Simulation summary

Calculations on VPd₂Au (P4/mmm, tetragonal) with HISS yield a mean atomic volume of 15.0 A^3/atom.
Calculations on C7H3F2N (P21/m) (at 4 GPa) with PET-OMAD-S+D3(BJ) (machine-learned potential) (remark: without LO-TO splitting) yield a maximum zone-center phonon frequency (no LO-TO splitting) of 3176 1/cm.
Calculations on CoGe₂F₆ (P1̄, triclinic) (in the unit cell of CrGe₂F₆) with evGW0@r²SCAN yield a computed band gap of 6.29 eV.
With HSEsol, we obtain for GaAlSbAs (Pmm2) a computed min. direct gap of 0.898 eV and a median energy of optical transitions of 4.211 eV.
Calculations on C22H14 (P-1) with HISS yield a computed min. direct gap of 1.341 eV. As measured, it has an optical gap of 1.84 eV (single crystal, 20 K, transmission EELS).
Calculations on VCr₇ (I4/mmm, tetragonal) (pressurized to 6 GPa) with r2SCAN yield an a of 3.993 Å, a c-axis length of 11.32 Å, a density ρ of 7.638 g/cm^3 and a mean nearest-neighbour (NN) spacing of 2.441 Å.
Calculations on MgCdCl₂ (P6₃/mmc, hexagonal) with rVV10 (remark: without LO-TO splitting) yield a maximum zone-center phonon frequency (no LO-TO splitting) of 394 1/cm.
With PBEsol, we obtain for KCaPO₄ (P2₁/c, monoclinic) a lowest zone-center optical phonon frequency (negative if imaginary) of 36.69 1/cm, an average ε∞ of 2.437 and a zero-frequency electronic refractive index (directional average) of 1.561.
With r²SCAN+D3(BJ), we obtain for orthorhombic Sb₂Se₃ (+4.5% shear deformation between [001] and [010]) an electron effective mass of 0.34 m0. Experimentally, unstrained Sb2Se3 (Pnma) has an electron mass of 2.2 m_e.
With PBEsol, we obtain for In2GaYN4 (Amm2) (remark: without LO-TO splitting) a maximum zone-center phonon frequency (no LO-TO splitting) of 629 1/cm.
With PBEsol+DMFT, we obtain for BaNiO₃ (Pm3̄m, cubic) a computed band gap of 0.00 eV.
With PBEsol, we obtain for In₂CS (I4̄2d, tetragonal) (+4.5% [110] uniaxial strain, lateral dimensions fixed) a computed min. direct gap of 0.344 eV.